DFT results

* Rb$_{2}$SnPbI$_{6}$ (#123): PET-MAD-S 1.6 (machine-learned potential) V/N 49.2 Å³/atom
* Ta$_{4}$Mo$_{2}$RuCo (#166), +2% biaxial strain parallel to (0001): MACE-MPA-0 (machine-learned potential) V/N 16.3 Å³/atom
* GaAlAs2 (Pmc21): PET-OMAD-S (machine-learned potential) V/N 22.8 Å³/atom
* zinc-blende gallium(III) arsenide: GGA-PBE V/N 24.0 Å³/atom [measured: volume = 22.59 Å³/atom (diffraction)]
* K2TeCl6 (Fm-3m): MACE-MPA-0 (machine-learned potential) V/N 31.4 Å³/atom [measured: volume = 28.96 Å³/atom (diffraction)]
* KF (Fm-3m): GGA-PBEsol V/N 18.7 Å³/atom [measured: volume = 19.11 Å³/atom (diffraction)]
* TaRhIrCo (#47): GGA-PBE V/N 14.0 Å³/atom
* LuGaSn (#74), at 1.5 GPa: MACE-MPA-0 (machine-learned potential) V/N 22.9 Å³/atom
* SrCO3 (Pnma): PET-OMAD-S (machine-learned potential) V/N 14.1 Å³/atom [measured: volume = 12.95 Å³/atom (diffraction)]
* InGa$_{3}$N$_{2}$As$_{2}$ (#6): SevenNet-l3i5 (machine-learned potential) V/N 18.5 Å³/atom
* LaAgOS (lanthanum silver oxysulfide) (#156), +0.8% biaxial strain parallel to (0001): GGA-PBE V/N 22.7 Å³/atom [measured: unstrained LaAgOS (P4/nmm): volume = 18.53 Å³/atom (diffraction)]
* rock-salt cesium iodide: LAK V/N 58.4 Å³/atom [measured: CsI (Pm-3m): volume = 47.62 Å³/atom (diffraction)]